Calculated properties

At the r2SCAN level, AgTeO3 [P21/m] shows a ΔE_f of -0.82 eV per atom.

At the r2SCAN level, the (01-12) surface of Na3Ti4O8 [R-3m] shows a γ_surf of 0.80 J/m2.

According to r2SCAN+rVV10, 15R-zinc(II) sulfide [R3m] (temperature: 300) has a lattice thermal conductivity along the most conductive direction at 300 K (BTE, r2SCAN) of 31.54 W m⁻¹ K⁻¹, a direction-averaged phonon thermal conductivity of the isotopically pure crystal at 300 K from the Boltzmann transport equation with r2SCAN of 34.61 W m⁻¹ K⁻¹, a Γ_4ph/Γ_total of heat-carrying phonons at 300 K (r2SCAN, BTE) of 21.8 %, a phonon mean free path at which the normalized cumulative κ_L reaches 0.5 (BTE with r2SCAN, T = 300 K) of 294.0 nm, a κ_lat along the a axis at 300 K from the phonon Boltzmann equation in r2SCAN of 31.54 W m⁻¹ K⁻¹ and a b-axis κ_l at T = 300 K obtained by solving the BTE with the r²SCAN functional of 31.54 W m⁻¹ K⁻¹. In the lab, ZnS (wurtzite, P63mc) shows a thermal conductivity of 27 W/(m K) (in the basal plane).

At the r2SCAN level, the (001) surface of CeBiNSe₂ [P4/nmm] shows a γ_surf of 0.13 J/m2.

At the r2SCAN level, beryllium carbonate [R3̄c] shows a volume per atom of 7.1 Å³ per atom.

According to PBEsol, the (001) surface of Ni-Ir-Pt compound Ni₂Ir₂Pt [I4/mmm] (nonmagnetic calculation) has a γ_surf of 2.35 J/m2.

According to PBEsol, Fe3Co4Ni8Ga [I4/mmm] has a phonon-limited resistivity along the most conductive direction at 300 K of 3.57 μΩ cm, a mean current spin polarization ⟨P⟩ (e-ph scattering only) of 95 %, an unsigned mean current spin polarisation with phonon scattering alone of 95 % and a highest spin polarisation of the phonon-limited conductivity along any direction of 96 %.

According to r2SCAN+U, sodium nickelate [C2/m] has a calculated band-gap energy of 0.89 eV.

According to HSE06, CaGeTe₂ [Pm] has a calculated band-gap energy of 1.32 eV.

At the r2SCAN level, YSc2O4 [Cmcm] shows an electrical resistivity of a square nanowire 8 nm wide at 300 K (r2SCAN, with any SOC correction) of 36.1 μΩ cm, a Drude relaxation time at 300 K of 10.6 fs, a ρ_ph(77 K) from Ziman's formula (r2SCAN, with any SOC correction) of 4.41 μΩ cm, an unscreened plasma frequency ω_p from the r²SCAN functional of 2.85 eV, a d ln ρ_e-ph/dT at T = 300 K (r2SCAN, SOC-corrected where applicable) of 0.440 % per K and a ρ_max/ρ_min over directions (r2SCAN, SOC-corrected where applicable) of 7.23.

According to r2SCAN, the barium rhenium sulfide Ba₂Re₆S₁₁ [R3̄c] has a volume per atom of 20.9 Å³ per atom. Experimentally, Ba2Re6S11 (R-3c) has a volume of 20.41 Å³/atom (diffraction).

At the r2SCAN level, the calcium zirconium nitride CaZrN₂ [R3̄m] shows a ρ_calc of 4.98 g/cm³, a decomposition energy (negative if stable) of -158 meV per atom and an atomisation energy per atom of 6.10 eV per atom.

According to r2SCAN, the (221) surface of Ta-Nb compound Ta₃Nb [Pm3̄n] has an E_vac − E_F of 3.85 eV.

At the r2SCAN+rVV10 level, Tl2SeO3 [P-3] shows a net magnetization of 0.00 μB per atom.

At the r2SCAN level, the (110) surface of MgInAlSnSb4 [I-4] shows a γ_surf of 0.53 J/m2.

According to r2SCAN+rVV10, the (201) surface of Sc₄Se₃S₂ [C2/m] has a γ_surf of 0.68 J/m2.

According to r2SCAN, the (211) surface of BaSrGaNbO₆ [F4̄3m] has a γ_surf of 1.32 J/m2.

At the r2SCAN level, trimagnesium dinitride [C2/m] shows a bulk modulus of 107 GPa.

At the r2SCAN0 level, barium metasilicate [P2₁2₁2₁] shows a net magnetization of 0.00 μB per atom.

According to r2SCAN, WSb2O6 [Fmm2] has a ΔE_f of -1.81 eV per atom.

At the r2SCAN level, the lead beryllium oxide PbBe₁₅O₁₆ [P3] shows a volume per atom of 7.9 Å³ per atom.

According to r2SCAN, ZnGa₂GeN₄ [Pc] has a calculated band-gap energy of 2.09 eV. Experiment gives ZnGa2GeN4 (alloy, P63mc) a band gap of 3.02 eV.

According to HSE06, (B3P4H16)(BF4) [P1] has a calculated band-gap energy of 6.95 eV.

At the HSE06 level, Rb2CdZn2GeTe6 [C2/c] shows a calculated minimum direct band gap of 1.22 eV.